AlGaInSb₃ (space group P3m1) by PET-MAD-S 1.6+D3(BJ) (machine-learned potential) (remark: without LO-TO splitting) => highest phonon wavenumber at q = 0 (without LO–TO splitting) 319 1/cm
sulvanite-type TaCu₃Se₄, +2.4% uniaxial strain along [111] by DFT (r2SCAN) (remark: without LO-TO splitting) => highest phonon wavenumber at q = 0 (without LO–TO splitting) 279 1/cm
InAlN2 (space group Pmc21) by DFT (PBE) (remark: without LO-TO splitting) => highest phonon wavenumber at q = 0 (without LO–TO splitting) 693 1/cm
V3W (space group Fm-3m) by DFT (PBEsol) (remark: without LO-TO splitting) => highest phonon wavenumber at q = 0 (without LO–TO splitting) 288 1/cm
1T-PtSe₂, at 1 GPa by PBE+D3(BJ) (remark: without LO-TO splitting) => highest phonon wavenumber at q = 0 (without LO–TO splitting) 218 1/cm
Cd₂CaP₂ (space group P-3m1), +1.6% uniaxial strain along [11-20] by DFT (PBEsol) (remark: without LO-TO splitting) => highest phonon wavenumber at q = 0 (without LO–TO splitting) 255 1/cm
Al₆ZnAgHf₄ (space group C2/m) by MACE-MPA-0 (machine-learned potential) (remark: without LO-TO splitting) => highest phonon wavenumber at q = 0 (without LO–TO splitting) 416 1/cm
AlN (space group Fm-3m), +1% uniaxial strain along [111] by DFT (PBEsol) (remark: without LO-TO splitting) => highest phonon wavenumber at q = 0 (without LO–TO splitting) 455 1/cm [experiment: AlN (F-43m): highest zone-centre phonon 646 cm⁻¹ (film, infrared spectroscopic ellipsometry)]